{"formula": "Al4Nb3O16Ta", "sg": "#71", "xc": "MACE-MPA-0 (machine-learned potential)", "Voigt–Reuss–Hill shear modulus [GPa]": 102.8, "Hill Young's modulus E_H [GPa]": 262.9, "highest Γ-point phonon frequency of the simulation cell [cm-1]": 788.5, "mixing enthalpy with respect to Cmmm AlNbO4 and Cmmm AlTaO4 [meV/atom]": -0.214, "Hill-averaged Poisson ratio": 0.279, "longitudinal sound velocity v_l (polycrystalline) [km/s]": 7.926}
{"formula": "ClF3Rb4", "sg": "#221", "xc": "PBE+D3", "Voigt–Reuss–Hill shear modulus [GPa]": 9.93, "Hill Young's modulus E_H [GPa]": 25.55, "highest Γ-point phonon frequency of the simulation cell [cm-1]": 209.9, "mixing enthalpy with respect to Fm-3m RbF and Fm-3m RbCl [meV/atom]": 95.22, "Hill-averaged Poisson ratio": 0.287, "longitudinal sound velocity v_l (polycrystalline) [km/s]": 3.188}
{"formula": "Bi2Ni3Sn2", "sg": "#12", "xc": "PET-OMat-S (machine-learned potential)", "Voigt–Reuss–Hill shear modulus [GPa]": 31.82, "Hill Young's modulus E_H [GPa]": 84.40, "Hill-averaged Poisson ratio": 0.326, "longitudinal sound velocity v_l (polycrystalline) [km/s]": 3.511, "aggregate shear-wave velocity V_S [km/s]": 1.784, "θ_D^el [K]": 220.3}
{"formula": "S2Sn", "sg": "#227", "xc": "PET-MAD-S 1.6 (machine-learned potential)", "Voigt–Reuss–Hill shear modulus [GPa]": 28.52, "Hill Young's modulus E_H [GPa]": 71.22, "elastic stiffness c11 [GPa]": 72.45, "elastic stiffness c12 [GPa]": 34.60, "elastic stiffness c44 [GPa]": 37.55, "Hill-averaged Poisson ratio": 0.249}
{"formula": "BaO6SrTiZr", "sg": "#216", "xc": "PBEsol+U", "Voigt–Reuss–Hill shear modulus [GPa]": 101.8, "Hill Young's modulus E_H [GPa]": 255.2, "highest Γ-point phonon frequency of the simulation cell [cm-1]": 810.1, "Hill-averaged Poisson ratio": 0.254, "longitudinal sound velocity v_l (polycrystalline) [km/s]": 7.308, "aggregate shear-wave velocity V_S [km/s]": 4.199}
{"formula": "Ag2AsNa4Sb", "sg": "#38", "xc": "PET-MAD-S 1.6 (machine-learned potential)", "Voigt–Reuss–Hill shear modulus [GPa]": 15.94, "Hill Young's modulus E_H [GPa]": 39.87, "highest Γ-point phonon frequency of the simulation cell [cm-1]": 223.2, "mixing enthalpy with respect to Cmcm Na2AgSb and Cmcm Na2AgAs [meV/atom]": 4.075, "Hill-averaged Poisson ratio": 0.251, "longitudinal sound velocity v_l (polycrystalline) [km/s]": 3.345}
{"formula": "Cu2GaO4Sc", "sg": "#164", "xc": "SevenNet-0 (machine-learned potential)", "Voigt–Reuss–Hill shear modulus [GPa]": 37.61, "Hill Young's modulus E_H [GPa]": 103.3, "elastic stiffness c11 [GPa]": 178.6, "elastic stiffness c12 [GPa]": 82.15, "elastic stiffness c13 [GPa]": 97.85, "elastic stiffness c33 [GPa]": 393.4}
{"formula": "InO3Sc", "sg": "#161", "xc": "SevenNet-l3i5 (machine-learned potential)", "Voigt–Reuss–Hill shear modulus [GPa]": 64.54, "Hill Young's modulus E_H [GPa]": 170.7, "elastic stiffness c11 [GPa]": 265.9, "elastic stiffness c12 [GPa]": 137.3, "elastic stiffness c13 [GPa]": 110.4, "elastic stiffness c33 [GPa]": 211.1}
{"formula": "In2SeTe3Zn", "sg": "#8", "xc": "PET-OMat-S (machine-learned potential)", "Voigt–Reuss–Hill shear modulus [GPa]": 14.61, "Hill Young's modulus E_H [GPa]": 36.71, "highest Γ-point phonon frequency of the simulation cell [cm-1]": 182.2, "mixing enthalpy with respect to I-42m ZnIn2Se4 and I-42m ZnIn2Te4 [meV/atom]": 5.733, "Hill-averaged Poisson ratio": 0.256, "longitudinal sound velocity v_l (polycrystalline) [km/s]": 2.894}
{"formula": "Ca4HfZr3Te12", "sg": "P-1", "xc": "PET-MAD-S 1.6 (machine-learned potential)", "Voigt–Reuss–Hill shear modulus [GPa]": 21.83, "Hill Young's modulus E_H [GPa]": 56.25, "highest Γ-point phonon frequency of the simulation cell [cm-1]": 212.6, "mixing enthalpy with respect to Pnma CaHfTe3 and Pnma CaZrTe3 [meV/atom]": -0.342}
{"formula": "Br3Cl3PtRb2", "sg": "#160", "xc": "PET-OMAD-S (machine-learned potential)", "Voigt–Reuss–Hill shear modulus [GPa]": 6.45, "Hill Young's modulus E_H [GPa]": 16.99, "elastic stiffness c11 [GPa]": 24.78, "elastic stiffness c12 [GPa]": 10.77, "elastic stiffness c13 [GPa]": 10.44, "elastic stiffness c33 [GPa]": 26.39}
{"formula": "ordered In0.5Ga0.5Sb", "sg": "#156", "xc": "PBE", "remark": "doubtful", "Voigt–Reuss–Hill shear modulus [GPa]": 22.42, "Hill Young's modulus E_H [GPa]": 56.57, "elastic stiffness c11 [GPa]": 71.34, "elastic stiffness c12 [GPa]": 26.06, "elastic stiffness c13 [GPa]": 18.55, "elastic stiffness c33 [GPa]": 87.02}
{"formula": "zinc-blende InP", "sg": "#216", "xc": "PBE", "Voigt–Reuss–Hill shear modulus [GPa]": 31.38, "Hill Young's modulus E_H [GPa]": 80.10, "elastic stiffness c11 [GPa]": 87.07, "elastic stiffness c12 [GPa]": 45.90, "elastic stiffness c44 [GPa]": 41.63, "Hill-averaged Poisson ratio": 0.276, "experimental value": "shear modulus = 33 GPa, Young's modulus = 95 GPa (polycrystal), C11 = 101.1 GPa, C12 = 56.1 GPa (298 K), C44 = 45.6 GPa (zincblende, 300 K), Poisson's ratio = 0.292 (isotropic average of measured elastic constants)"}
{"formula": "N2ScY", "sg": "#12", "xc": "PBE", "Voigt–Reuss–Hill shear modulus [GPa]": 130.1, "Hill Young's modulus E_H [GPa]": 311.6}
{"formula": "Ca3Ag3AsP2", "sg": "P-62m", "xc": "PBEsol", "Voigt–Reuss–Hill shear modulus [GPa]": 46.03, "Hill Young's modulus E_H [GPa]": 114.8, "elastic stiffness c11 [GPa]": 131.5, "elastic stiffness c12 [GPa]": 40.66, "elastic stiffness c13 [GPa]": 50.57, "elastic stiffness c33 [GPa]": 134.8}
{"formula": "Al2NP", "sg": "#156", "xc": "MACE-MPA-0 (machine-learned potential)", "Voigt–Reuss–Hill shear modulus [GPa]": 54.36, "Hill Young's modulus E_H [GPa]": 141.4, "elastic stiffness c11 [GPa]": 175.1, "elastic stiffness c12 [GPa]": 84.06, "elastic stiffness c13 [GPa]": 74.48, "elastic stiffness c33 [GPa]": 255.9}
{"formula": "HfN2W", "sg": "#187", "xc": "PET-OMat-S (machine-learned potential)", "Voigt–Reuss–Hill shear modulus [GPa]": 190.1, "Hill Young's modulus E_H [GPa]": 472.6, "elastic stiffness c11 [GPa]": 561.0, "elastic stiffness c12 [GPa]": 146.6, "elastic stiffness c13 [GPa]": 185.5, "elastic stiffness c33 [GPa]": 608.5}
{"formula": "Nb3O8V", "sg": "#71", "xc": "SevenNet-0 (machine-learned potential)", "Voigt–Reuss–Hill shear modulus [GPa]": 53.42, "Hill Young's modulus E_H [GPa]": 144.9, "highest Γ-point phonon frequency of the simulation cell [cm-1]": 598.5, "Hill-averaged Poisson ratio": 0.356, "longitudinal sound velocity v_l (polycrystalline) [km/s]": 6.786, "aggregate shear-wave velocity V_S [km/s]": 3.205}
{"formula": "K2Pt4S3Se3", "sg": "#8", "xc": "MACE-MPA-0 (machine-learned potential)", "Voigt–Reuss–Hill shear modulus [GPa]": 14.35, "Hill Young's modulus E_H [GPa]": 36.87}
{"formula": "GeLi2O5Si", "sg": "#9", "xc": "rigid-ion Morse (force field)", "Voigt–Reuss–Hill shear modulus [GPa]": 35.81, "Hill Young's modulus E_H [GPa]": 91.05, "highest Γ-point phonon frequency of the simulation cell [cm-1]": 1010, "mixing enthalpy with respect to Ccc2 Li2Si2O5 and Ccc2 Li2Ge2O5 [meV/atom]": 3.995, "Hill-averaged Poisson ratio": 0.272, "longitudinal sound velocity v_l (polycrystalline) [km/s]": 6.274}
{"formula": "AlAsCoNi", "sg": "#26", "xc": "MACE-MPA-0 (machine-learned potential)", "Voigt–Reuss–Hill shear modulus [GPa]": 47.11, "Hill Young's modulus E_H [GPa]": 127.2}
{"formula": "ordered CaSn0.5Ge0.5", "sg": "#38", "xc": "SevenNet-0 (machine-learned potential)", "Voigt–Reuss–Hill shear modulus [GPa]": 14.99, "Hill Young's modulus E_H [GPa]": 39.92, "Hill-averaged Poisson ratio": 0.332}
{"formula": "In4SbAs3", "sg": "P-43m", "xc": "PBE", "remark": "doubtful: the k-mesh, or the interpolation on it, may be too coarse", "Voigt–Reuss–Hill shear modulus [GPa]": 17.10, "Hill Young's modulus E_H [GPa]": 45.56, "Hill-averaged Poisson ratio": 0.332, "Vickers hardness predicted by an empirical model [GPa]": 2.582, "longitudinal sound velocity v_l (polycrystalline) [km/s]": 3.568, "aggregate shear-wave velocity V_S [km/s]": 1.790}
{"formula": "GeO12Si4Sn", "sg": "#5", "xc": "rigid-ion Morse (force field)", "Voigt–Reuss–Hill shear modulus [GPa]": 21.94, "Hill Young's modulus E_H [GPa]": 51.55, "highest Γ-point phonon frequency of the simulation cell [cm-1]": 1063, "Hill-averaged Poisson ratio": 0.175, "longitudinal sound velocity v_l (polycrystalline) [km/s]": 4.150, "aggregate shear-wave velocity V_S [km/s]": 2.606}
{"formula": "ordered CdSe0.75S0.25", "sg": "#215", "xc": "LDA", "Voigt–Reuss–Hill shear modulus [GPa]": 16.86, "Hill Young's modulus E_H [GPa]": 46.11, "mixing enthalpy with respect to F-43m CdS and F-43m CdSe [meV/atom]": 3.724}
{"formula": "Hg3MgOS3", "sg": "#156", "xc": "PBEsol", "remark": "doubtful", "Voigt–Reuss–Hill shear modulus [GPa]": 10.87, "Hill Young's modulus E_H [GPa]": 30.88, "elastic stiffness c11 [GPa]": 76.68, "elastic stiffness c12 [GPa]": 56.90, "elastic stiffness c13 [GPa]": 53.51, "elastic stiffness c33 [GPa]": 99.27}
{"formula": "BaFeNiAl9", "sg": "P-6m2", "xc": "PET-OMat-S (machine-learned potential)", "Voigt–Reuss–Hill shear modulus [GPa]": 57.35, "Hill Young's modulus E_H [GPa]": 138.8, "highest Γ-point phonon frequency of the simulation cell [cm-1]": 454.6, "mixing enthalpy with respect to P6/mmm BaFe2Al9 and P6/mmm BaNi2Al9 [meV/atom]": -23.68, "Hill-averaged Poisson ratio": 0.210, "longitudinal sound velocity v_l (polycrystalline) [km/s]": 6.447}
{"formula": "CdS4TeZn4", "sg": "#160", "xc": "Stillinger-Weber (force field)", "Voigt–Reuss–Hill shear modulus [GPa]": 37.53, "Hill Young's modulus E_H [GPa]": 99.69, "elastic stiffness c11 [GPa]": 170.3, "elastic stiffness c12 [GPa]": 80.18, "elastic stiffness c13 [GPa]": 62.03, "elastic stiffness c33 [GPa]": 132.9}
{"formula": "ordered W0.5Mo0.5O2", "sg": "#8", "xc": "PET-OMat-S+D3(BJ) (machine-learned potential)", "Voigt–Reuss–Hill shear modulus [GPa]": 58.02, "Hill Young's modulus E_H [GPa]": 146.6, "Hill-averaged Poisson ratio": 0.263}
{"formula": "AlInN8Sc6", "sg": "#6", "xc": "PET-OMat-S+D3(BJ) (machine-learned potential)", "Voigt–Reuss–Hill shear modulus [GPa]": 139.9, "Hill Young's modulus E_H [GPa]": 342.1, "highest Γ-point phonon frequency of the simulation cell [cm-1]": 683.8, "mixing enthalpy with respect to P21/m Sc3InN4 and P21/m Sc3AlN4 [meV/atom]": 15.82, "Hill-averaged Poisson ratio": 0.223, "longitudinal sound velocity v_l (polycrystalline) [km/s]": 8.933}
{"formula": "Al2GaO6Sc", "sg": "#146", "xc": "r2SCAN", "Voigt–Reuss–Hill shear modulus [GPa]": 111.8, "Hill Young's modulus E_H [GPa]": 287.7, "elastic stiffness c11 [GPa]": 408.4, "elastic stiffness c12 [GPa]": 173.9, "elastic stiffness c13 [GPa]": 123.2, "elastic stiffness c33 [GPa]": 368.7}
{"formula": "Al2Ce2GeSi", "sg": "#44", "xc": "PET-OMat-S (machine-learned potential)", "Voigt–Reuss–Hill shear modulus [GPa]": 51.87, "Hill Young's modulus E_H [GPa]": 126.5}